Computed values

Cu3 Sn1 in P63/mmc, #194 | r2SCAN, quasi-harmonic to first order | Grüneisen γ (300 K, r²SCAN) 2.40 | r2SCAN thermal pressure coefficient at 300 K 6.83 MPa/K | coefficient of thermal expansion αa in the a direction at 300 K calculated with r2SCAN 21.0 ppm/K | αb (300 K, r2SCAN) 21.0 ppm/K | coefficient of linear thermal expansion parallel to c at 300 K from DFT with the r2SCAN functional 15.4 ppm/K; vs measured: Cu3 Sn1 (Cmcm): linear thermal expansion coefficient = 19 10⁻⁶/K (polycrystal, 293 K, push-rod dilatometry); Cu3 Sn1 (orthorhombic, Cmcm): linear thermal expansion coefficient = 19 10⁻⁶/K (298 to 333 K)
CdAl2S4 in Imma | r2SCAN, quasi-harmonic to first order | Grüneisen γ (300 K, r²SCAN) 0.38 | r2SCAN thermal pressure coefficient at 300 K 0.56 MPa/K